Calculated properties

With r2SCAN meta-GGA, we obtain for Cd2Zn2S3Se (R3m) a calculated widest gap near the Fermi level of 0.997 eV and a calculated gap between filled and empty levels of 0.997 eV.
Calculations on a neutral S-site vacancy (v(S)) (site 2 of 8) in VW2TaS8 (P3m1, no. 156) (simulation box of 36 atoms) with rVV10 yield a density of states within about 0.4 eV of the Fermi level of 0.335 states/eV per atom, a spin polarisation near the Fermi level of 0.02 % and a largest spin moment on one atom of 0.317 μB.
As measured, Na3ScF6 (P21/c) has a volume of 13.20 Å³/atom (diffraction). Calculations on Na3ScF6 (sodium hexafluoroscandate) (P2_1/c, no. 14) with DFT (PBEsol) yield a volume of 13.1 Å³/atom.
With vdW-DF2, we obtain for a (1 0 0)-oriented surface of Mg2Pd5Al (Pbam, no. 55) (thickness t = 10.8 Å) a density of states within about 0.2 eV of the Fermi level of 0.310 states/eV per atom.
With HSE12, we obtain for In replacing Zn (In(Zn)) in AgZn2MnS4 (I-42m, no. 121) (1 of 8 replaced) a density of states within about 0.4 eV of the Fermi level of 0.190 states/eV per atom, a spin polarisation near the Fermi level of 95.35 %, a net spin moment of the cell of 17 μB and a largest spin moment on one atom of 4.381 μB.
With PET-OMat-S (machine-learned potential), we obtain for a neutral La-site vacancy (V(La)) in La6YSe8 (I4/mmm, no. 139) (vs. pure elements, 30 atoms/cell) a formation energy of 2.19 eV.
Calculations on HfZr3NbN5 (I4mm) with DFT (PBEsol) yield an elastic constant C44 of 117.8 GPa, a Poisson's ratio (Hill average) of 0.262, a longitudinal speed of sound in a polycrystal of 7.457 km/s, a transverse speed of sound in a polycrystal of 4.238 km/s and an elastic Debye temperature of 622.1 K.
Calculations on the (11-20) surface of TaWMo2P4 (P3m1) (8.1 Å film) with HSE06 hybrid DFT (remark: doubtful: it includes the strain energy of another functional's geometry) yield a surface energy of 2.74 J/m2.
Calculations on a neutral Al vacancy (site 1 of 3) in ScAlN2 (P4mm) (48-atom cell, from the pure elements) with MACE-MPA-0+D3(BJ) (machine-learned potential) yield a formation energy of 5.96 eV.
With vdW-DF2, we obtain for the (110) surface of Al2SbBi (I-42d) (13.3 Å film) an electron affinity of 3.82 eV.
With r2SCAN meta-GGA, we obtain for Ti3Pb (Cmcm) a lattice constant a of 5.800 Å, a lattice constant b of 10.60 Å, a lattice constant c of 4.785 Å, a density of 7.922 g/cm³, a mean distance to the nearest neighbour of 2.826 Å and a mean distance from Pb to its 12 nearest neighbours of 2.980 Å.
Calculations on a neutral Bi-site vacancy (V(Bi)) (next to 5 O) in AgBi2O3F (P2_1/m, no. 11) (vs. pure elements, 28 atoms/cell) with HSE06 hybrid DFT (remark: doubtful: it includes the strain energy of another functional's geometry) yield a formation energy of 6.84 eV.
With GAM, we obtain for Hf replacing Y (Hf(Y)) in LaYSeS (R3m, no. 160) (1 of 7 replaced) (remark: doubtful: it includes the strain energy of another functional's geometry) a substitution energy of 2.29 eV.
With HSE06 hybrid DFT, we obtain for a neutral Cu-site vacancy (V(Cu)) in CuInSn2 (P4/mmm, no. 123) (simulation box of 32 atoms) a density of states within about 0.4 eV of the Fermi level of 0.350 states/eV per atom.
With HISS, we obtain for a (0 0 1)-oriented surface of TlTaF6 (Fm-3m, no. 225) (thickness t = 9.4 Å) an ionization energy of 9.72 eV.
Calculations on Mo3WAu8 (Imm2) with MACE-MPA-0 (machine-learned potential) yield a formation energy of 0.29 eV/atom.
With r2SCAN+SOC, we obtain for Pt5Ag6 (Cm, no. 8) a density of states within about 0.4 eV of the Fermi level of 0.515 states/eV per atom.
Calculations on W replacing Nb (W(Nb)) in HfNbMn2 (P4/mmm, no. 123) (1 of 8 replaced) with DFT (PBEsol) yield a density of states within about 0.4 eV of the Fermi level of 0.800 states/eV per atom, a spin polarisation near the Fermi level of -13.72 %, a net spin moment of the cell of 2.441 μB and a largest spin moment on one atom of 0.241 μB.
Calculations on a neutral Al-site vacancy (V(Al)) in RbAlC2O6 (R-3, no. 148) (vs. pure elements, 40 atoms/cell) with PET-OMat-S (machine-learned potential) yield a formation energy of 11.25 eV.
Calculations on Mn2CoB2 (Cmmm, no. 65) with DFT (PBEsol) yield a formation energy of -0.38 eV/atom.
Calculations on a (10-11)-oriented surface of Au3Cu (P6_3/mmc, no. 194) (thickness t = 10.1 Å) with r2SCAN+SOC (remark: doubtful: it includes the strain energy of another functional's geometry) yield a surface energy of 1.11 J/m2.
Calculations on Fe replacing Pt (Fe(Pt)) (next to 8 Co, 2 Nb and 2 Ti) in Ti2NbCo6Pt3 (Pm, no. 6) (1 of 6 replaced) with MACE-MPA-0 (machine-learned potential) yield a substitution energy of 1.15 eV.
Calculations on a neutral Mo-site vacancy (V(Mo)) (next to 8 W) in W2Mo5 (I4/mmm, no. 139) (simulation box of 35 atoms) with DFT (PBEsol) yield a density of states within about 0.4 eV of the Fermi level of 0.601 states/eV per atom.
With DFT (PBEsol), we obtain for Ga replacing Ca (Ga(Ca)) in CaAl2O4 (monocalcium aluminate) (P2_1/m, no. 11) (1 of 4 replaced) a net spin moment of the cell of 1 μB.
Calculations on Zn substituting for Al in Pt3Al (P4/mbm) (25% Zn) with r2SCAN meta-GGA yield a density of states within about 0.4 eV of the Fermi level of 0.585 states/eV per atom.
With MACE-MPA-0 (machine-learned potential), we obtain for the (11-20) surface of FeCo4Ni3 (R3m) (3.7 Å film) a surface energy of 2.43 J/m2.
With r2SCAN meta-GGA, we obtain for a (1 1 0)-oriented surface of Ba2AuP (Fm-3m, no. 225) (thickness t = 16.5 Å) a surface energy of 0.55 J/m2.
With HSE06 hybrid DFT, we obtain for Ti2PtSe6 (P-31m, no. 162) a calculated band gap of 0.66 eV.
Calculations on InNiO3 (Pnma) with DFT (PBEsol) yield a calculated band gap of 0.00 eV.
With DFT-LDA, we obtain for NaScGe2O6 pyroxene (remark: doubtful: it includes the strain energy of another functional's geometry) a formation energy of -2.47 eV/atom.
With MS0, we obtain for a nanosheet of In2SiS3 (P-1, no. 2) (3-layer-thick film) (remark: doubtful: the k-points may have missed a band edge, or a crossing of bands) an electron affinity of 2.84 eV.
With HISS+SOC, we obtain for a (1 0 0)-oriented surface of Zr2MoGe2 (P4/mbm, no. 127) (thickness t = 6.8 Å) a density of states within about 0.2 eV of the Fermi level of 0.726 states/eV per atom.